{"compound": "InB5P6", "space_group": "Cm, #8", "method": "PET-OMAD-S (machine-learned potential)", "remark": "without LO-TO splitting", "highest-frequency Γ mode without LO–TO splitting [1/cm]": 804}
{"compound": "barium strontium hafnium oxide (BaSrHf2O6)", "space_group": "Amm2, #38", "method": "GGA-PBEsol", "calculated VBM–CBM gap [eV]": 3.64}
{"compound": "KYAg8 intermetallic", "space_group": "C2/m, #12", "method": "GGA-PBE", "mean K-site bond distance (CN = 20) [angstrom]": 3.758}
{"compound": "MnFePdNi5 intermetallic", "space_group": "P4/mmm, #123", "method": "r²SCAN", "remark": "doubtful", "net magnetization [μB per atom]": 1.32}
{"compound": "tin hafnium oxide (SnHfO4)", "space_group": "I41/a, #88", "method": "optB88-vdW", "average volume per atom [Å^3/atom]": 11.6}
{"compound": "vanadium oxide (V2O5)", "system": "two-dimensional structure, biaxial strain ε_∥ = -0.75%", "method": "revPBE", "electron affinity (EA) [eV]": 6.87}
{"compound": "rubidium lithium manganese oxide (RbLiMnO2)", "space_group": "C2/m, #12", "method": "PBE+U", "maximum spin magnetic moment on a single atom [μB]": 4.460}
{"compound": "cadmium lead oxide (CdPbO3)", "space_group": "R32, #155", "method": "GGA-PBE", "remark": "doubtful", "density of states within about 0.2 eV of the Fermi energy [states/eV per atom]": 0.086}
{"compound": "L10 PdNi", "method": "EAM (force field)", "average volume per atom [Å^3/atom]": 13.1}
{"compound": "TiTaGe4", "space_group": "F222", "system": "+0.5% biaxial strain in the (100) plane", "method": "GGA-PBE", "unit cell dimension a [angstrom]": 5.048, "cell length b [angstrom]": 8.742, "c-axis length [angstrom]": 8.921, "calculated density [g/cm^3]": 8.761, "average distance from each atom to its closest neighbor [angstrom]": 2.657, "minimum first-shell distance around Ta [angstrom]": 2.678}
{"compound": "ordered MnSe0.25Te0.75", "space_group": "Pmm2, #25", "method": "LDA", "net magnetization [μB per atom]": 0.00}
{"compound": "monoclinic WP2", "system": "+3% uniaxial strain parallel to [001]", "method": "GGA-PBEsol", "average volume per atom [Å^3/atom]": 14.7, "measured": "unstrained WP2 (C2/m): volume = 14.60 Å³/atom (diffraction)"}
{"compound": "SnGe2", "space_group": "P-6m2", "method": "GGA-PBE", "unit cell dimension a [angstrom]": 4.271, "c-axis length [angstrom]": 21.17, "calculated density [g/cm^3]": 5.242, "average distance from each atom to its closest neighbor [angstrom]": 2.568}
{"compound": "ordered Sn0.75Si0.25O2", "space_group": "C2/m, #12", "method": "HSE06@PBE", "calculated minimum vertical band gap [eV]": 3.210}
{"compound": "strontium hafnium sulfide (SrHfS3)", "space_group": "P4mm, #99", "method": "SevenNet-l3i5+D3(BJ) (machine-learned potential)", "heat of formation [eV atom⁻¹]": -1.84}
{"compound": "Y4SSeTe4", "space_group": "C2/m, #12", "system": "P = 4 GPa", "method": "PBE+D3(BJ)", "average volume per atom [Å^3/atom]": 26.9}
{"compound": "hafnium sulfide (HfS2)", "system": "two-dimensional structure", "method": "GGA-PBEsol", "E_vac − E_VBM [eV]": 6.29}
{"compound": "LaAs3O8", "space_group": "Cm, #8", "system": "P = 3 GPa", "method": "HSE06@PBE", "calculated VBM–CBM gap [eV]": 2.18}
{"compound": "Nb3GeO8", "space_group": "P4/mmm, #123", "method": "vdW-DF-C09", "calculated VBM–CBM gap [eV]": 0.00}
{"compound": "TiTa2W3 intermetallic", "space_group": "P2/m, #10", "system": "+2.4% isotropic strain within the (100) plane", "method": "r²SCAN", "density of states within about 0.2 eV of the Fermi energy [states/eV per atom]": 0.959, "strain energy E_s [meV per atom]": 21.37, "direction-averaged in-plane stress σ_ip (positive for tension) [GPa]": 8.386}
{"compound": "strontium copper nickel arsenide (SrCuNiAs2)", "space_group": "I-4m2, #119", "method": "r²SCAN", "average volume per atom [Å^3/atom]": 18.5}
{"compound": "ordered Cd0.5Mg0.5Pt2", "space_group": "P-6, #174", "method": "optB88-vdW", "calculated VBM–CBM gap [eV]": 0.00}
{"compound": "ordered Sc0.5In0.5N", "space_group": "R-3m, #166", "method": "GGA-PBE", "lowest optical phonon frequency at Γ (imaginary shown as negative) [1/cm]": 125.7}
{"compound": "Cd4Zn2SSe5", "space_group": "P3m1, #156", "method": "Stillinger-Weber (force field)", "average volume per atom [Å^3/atom]": 25.4}